GaIn₂PAs₂ (space group Imm2), under biaxial strain of +0.5% in the (100) plane; DFT-PBE; distance from As to its farthest first-shell neighbor: 2.655 Å; εzz (z normal to the (100) plane): -0.292 %
cadmium zinc sulfide CdZnS₂ (space group R3̄m); PET-OMAD-S (machine-learned potential); atomic volume: 17.7 Å³ per atom
V2AgO4 (space group Pmma); PBE+U; atomic volume: 14.4 Å³ per atom
Fe2PtNi5 (space group Pmmm); DFT-PBE; density of electronic states g(E) within roughly 0.2 eV on either side of the Fermi level: 0.802 states/eV per atom; DOS spin polarization near EF: -56.44 %; largest single-site spin moment (m_max): 2.985 Bohr magnetons
γ-Si3N4 (space group Fd-3m); PET-MAD-S 1.6 (machine-learned potential); relative energy E_rel (reference: P63/m structure): 161.1 meV per atom
vanadium chromium silver oxide V₄Cr₃AgO₁₂ (space group P1); PBE+U; formation energy per atom: -2.15 eV atom⁻¹
tungsten molybdenum rhenium selenide WMo₂ReSe₈ (space group Pmm2); GFN1-xTB (tight binding) (remark: doubtful: it relaxed to a cell whose proportions differ from the given one's by over 8%); atomic volume: 19.3 Å³ per atom
Ta2Si3C5 (space group R3m); DFT-r2SCAN; density of electronic states g(E) within roughly 0.2 eV on either side of the Fermi level: 0.422 states/eV per atom
MnCoNi₆ intermetallic (space group P4/mmm), uniaxial [001] strain of -1%; DFT-PBE; atomic volume: 11.1 Å³ per atom
TiSr₂N₂Br₂ (space group I4/mmm); GW (G₀W₀@PBE); theoretical smallest direct gap: 1.289 eV
Zn₇HgS₆Se₂ (space group Cm); SevenNet-l3i5+D3(BJ) (machine-learned potential); lowest Γ-point phonon frequency excluding acoustic modes (imaginary reported as negative): 25.34 cm⁻¹
yttrium niobate (space group P2/c); DFT-PBEsol; lowest Γ-point phonon frequency excluding acoustic modes (imaginary reported as negative): 142.7 cm⁻¹
hafnium zirconium nitride Hf₃ZrN₄ (space group Cmmm); PET-OMat-S (machine-learned potential); lowest Γ-point phonon frequency excluding acoustic modes (imaginary reported as negative): 110.5 cm⁻¹
SMoO₆ (space group P42₁2); DFT-r2SCAN; atomic volume: 13.3 Å³ per atom; vs measured: SMoO6 (C2/c): volume = 14.08 Å³/atom (153 K, diffraction)
Ir₂CoAl₃ intermetallic (space group C2/m), +2.4% [010] uniaxial strain, lateral dimensions fixed; DFT-PBE; magnetic moment per atom: 0.03 μ_B/atom
gallium aluminum phosphide GaAl₂P₃ (space group Cc), under biaxial strain of +1.2% in the (010) plane; DFT-PBE; distance from Ga to its farthest first-shell neighbor: 2.411 Å; εzz (z normal to the (010) plane): -0.652 %
Al₂InAs₂Sb (space group Imm2), +1.6% [010] uniaxial strain, lateral dimensions fixed; DFT (LDA); elastic strain energy: 2.380 meV per atom; axial stress under uniaxial loading (tensile positive): 1.807 GPa
hafnium titanate (space group Pc), uniaxial [001] strain of -1.5%; DFT-r2SCAN; distance from Hf to its farthest first-shell neighbor: 2.361 Å; avg. transverse strain εT: 0.411 %
HfZrSe4 (space group I-4m2), +3% uniaxial strain along [001]; DFT-PBEsol (remark: without LO-TO splitting); highest Γ-point phonon frequency: 209 cm⁻¹
Pb₂OS (space group P4̄m2); rev-vdW-DF2; formation energy per atom: -0.61 eV atom⁻¹
Zn2SnGeN4 (space group Pc); PET-OMat-S (machine-learned potential); atomic volume: 12.8 Å³ per atom
scandium lutetium oxide ScLuO₃ (space group P3m1); GW (G₀W₀@PBE) (remark: doubtful); theoretical smallest direct gap: 4.450 eV
SnZn4SSe4 (space group C2/m); PET-OMat-S (machine-learned potential); bulk modulus B0: 41 GPa
Zn₃CdS₃Se (space group P3m1), (0001)-plane biaxial strain: +4.5%, cell clamped out of plane; DFT-PBEsol; elastic strain energy: 37.00 meV per atom; avg. in-plane stress (+ = tension): 5.820 GPa
Zn₃HgS₂Se₂ (space group P3m1); PBE+D4; lowest Γ-point phonon frequency excluding acoustic modes (imaginary reported as negative): 26.51 cm⁻¹
NaCl-type cesium chloride, at 2 gigapascals; PBE+D3(BJ) (remark: without LO-TO splitting); highest Γ-point phonon frequency: 126 cm⁻¹; vs measured: CsCl (Pm-3m): highest zone-centre phonon = 101 cm⁻¹ (film, far-infrared transmission)
zincblende SnGe; r²SCAN+rVV10; atomic volume: 28.4 Å³ per atom
MgGeO3 (space group I4/mcm), at 5 GPa; DFT-PBE; effective mass of electrons: 0.31 m0
Ba₃O₂Se (space group P3̄m1); DFT-PBEsol; C13: 41.47 GPa; C33: 95.31 GPa; C44: 38.27 GPa; Voigt-Reuss-Hill Poisson ratio ν_VRH: 0.287; longitudinal acoustic velocity (polycrystalline average): 4.132 km s⁻¹; transverse elastic wave velocity in the polycrystal: 2.258 km s⁻¹
Ni₃Li₂SbO₈ (space group R3̄m), under biaxial strain of +3% in the (0001) plane; DFT-PBEsol; theoretical bandgap energy: 0.00 eV
Mn₂NiZnAl₄ intermetallic (space group Pmmm); DFT-PBE; a-axis lattice constant: 2.808 Å; unit-cell edge length b: 5.613 Å; lattice parameter c: 6.777 Å; density: 5.315 g/cm³; average distance from each atom to its closest neighbor: 2.588 Å
Fe5Co2PtNi2 (space group P4mm); PET-OMat-S (machine-learned potential); atomic volume: 11.9 Å³ per atom